Calculated properties

[GGA-PBE] HfMoCN (No. 156), (3,3) superlattice: computed band gap = 0.00 eV
[r2SCAN+D3(BJ)] Sb2Se2Te, 2D sheet, two monolayers in the same orientation, selenium above tellurium: computed band gap = 0.74 eV
[HSE] ordered Si0.5Ge0.5 (No. 119), (3,3) superlattice: computed band gap = 1.10 eV; vs experiment: Si0.5Ge0.5 (alloy, amorphous): optical gap 1.45 eV (film, hydrogenated a-Si,Ge:H, about 50 at.% Ge, glow discharge, Tauc plot)
[PBE0@PBE] ordered MgSe0.5S0.5 (No. 123), (1,1) superlattice: computed band gap = 3.77 eV
[PBEsol+D3(BJ)] InGaSe2, sheet, two layers, parallel, Se over Ga: computed band gap = 0.96 eV
[GGA-PBE] La2PbSn5 (Pmmm): computed band gap = 0.00 eV
[HSE06@PBE] CdI2, 2D sheet: computed band gap = 3.29 eV
[HSE] cubic perovskite CsSnCl3: computed band gap = 1.06 eV; vs experiment: optical gap 2.83 eV (at room temperature, by diffuse reflectance, on a powder)